First-principles data

barium hafnium oxide (Ba₃Hf₂O₇) (space group I4/mmm)
functional: r2SCAN meta-GGA
bulk modulus: 135 GPa

byströmite (MgSb₂O₆)
functional: AFQMC on cohesion (with the RPA's size correction)
cohesive energy by AFQMC: 4.55 eV per atom
share of the cohesive energy that comes from correlation: 47 %

strontium zirconium arsenide (SrZrAs₂) (space group R3̄m)
functional: r2SCAN meta-GGA
density: 5.46 g/cm³
energy above competing phases: -69 meV/atom
cohesive energy: 4.69 eV/atom
states at Fermi level: 0.11 per eV per atom

Mg3TiO5 (space group C2/c)
functional: r2SCAN meta-GGA
net magnetic moment: 0.00 μB per atom

Y₂BO₃N (space group P3m1), (112̄0) face
functional: r2SCAN meta-GGA
surface energy: 1.09 J/m²

magnesium nickel manganese oxide (Mg₇Ni₂Mn₇O₁₆) (space group P4̄2m)
functional: r²SCAN+U
net magnetic moment: 0.03 μB per atom

iron telluride (FeTe₂) (space group Pa3̄)
functional: r²SCAN+rVV10
volume: 23.6 Å³ per atom
experiment: FeTe2 (Pnnm): volume 21.44 Å³/atom (diffraction)

yttrium nickel cobalt oxide (YNiCoO₄) (space group P2₁/m)
functional: r²SCAN+U
volume: 11.2 Å³ per atom

MnFeSc2O6 (space group R3m)
functional: r²SCAN+U
shear modulus: 66 GPa
Young's modulus: 177 GPa

Bi2ZrO5 (space group P21/c)
functional: r²SCAN+rVV10
volume: 14.9 Å³ per atom

CaIrAl2 (space group Cmcm)
functional: a calculation of the electrons' pair interaction (RPA screening on LDA's bands)
screened Coulomb repulsion μ: 0.25

K₈CaSc₆GeS₁₆ (space group P2/m)
functional: r²SCANh
net magnetic moment: 0.00 μB per atom

silver phosphide (Ag₄P₃) (space group R32)
functional: r²SCAN+rVV10
formation energy: 0.15 eV per atom

CaAgCoF6 (space group P212121)
functional: r²SCAN+U
volume: 14.3 Å³ per atom

nickel palladium antimonide (Ni₃PdSb₃) (space group Cmcm)
functional: r²SCAN+rVV10
formation energy: -0.23 eV per atom

calcium bismuth tin oxide (CaBi₂SnO₈) (space group C2/m)
functional: r2SCAN meta-GGA
calculated band gap: 0.26 eV

gold tungsten selenide (AuWSe₃) (space group P2₁/m)
functional: r²SCAN+rVV10
formation energy: -0.37 eV per atom

Ca₂LaYMg₂Ta₂O₁₂ (space group P1)
functional: r2SCAN meta-GGA
net magnetic moment: 0.00 μB per atom

magnesium titanium tantalum nitride (MgTiTa₂N₄) (space group Pmma), (011) face
functional: r2SCAN meta-GGA
work function: 3.62 eV

copper aluminum arsenide (Cu₃AlAs₂) (space group Cm), nonmagnetic calculation
functional: r²SCAN+rVV10
formation energy: -0.18 eV per atom

PoTeSe (space group P2₁/m)
functional: rev-vdW-DF2
density: 7.40 g/cm³
energy above competing phases: 59 meV/atom
states at Fermi level: 0.08 per eV per atom

titanium molybdenum silicide (TiMoSi₂) (space group Pmc2₁)
functional: r2SCAN meta-GGA
formation energy: -0.57 eV per atom

Mn₃GeC (space group Cmcm)
functional: r2SCAN meta-GGA
net magnetic moment: 0.00 μB per atom

magnesium zinc phosphide (Mg₂ZnP₂) (space group P3m1)
functional: r2SCAN meta-GGA
formation energy: -0.64 eV per atom